MgCrO4·5H2O (P-1): theory against experiment

Density. Calculations give 2.08 g/cm³ with r²SCAN+rVV10. In the lab it is 1.954 g/cm³ (triclinic, from specific gravity).

Volume. Calculations give 8.78 Å³/atom with r²SCAN+rVV10. In the lab it is 9.14 Å³/atom (296 K, diffraction).